DFT (PBEsol) run on Cu2CdSn (P-6m2), (11-20) in-plane biaxial strain of -1.2% (remark: doubtful) finished: strain energy = 1.156 meV atom⁻¹
PET-OMat-S (machine-learned potential) run on PbGe7 (P3m1) finished: formation energy per atom = 0.11 eV atom⁻¹
RPBE run on LaIrSi3 (I4mm) finished: average volume per atom = 18.6 A^3/atom [experimental value: volume = 17.99 Å³/atom (diffraction)]
vdW-DF-cx run on PbSnSeTe (P4/mmm) finished: formation energy per atom = -0.43 eV atom⁻¹
DFT-LDA run on Ag2SnBr6 (Fm-3m) (remark: without LO-TO splitting) finished: highest phonon wavenumber at q = 0 (without LO–TO splitting) = 243 cm-1
DFT (PBE) run on GeC4Si3 (P3m1), external pressure of 20 GPa finished: change in cell volume = -8.383 %
LAK run on elemental silicon-III finished: calculated band gap = 0.00 eV [experimental value: band gap = 0.03 eV (BC8, direct)]
r2SCAN meta-GGA run on MnO2 (P42nm), +3% biaxial strain in the (001) plane, other dimensions held (remark: doubtful) finished: strain energy = 25.13 meV atom⁻¹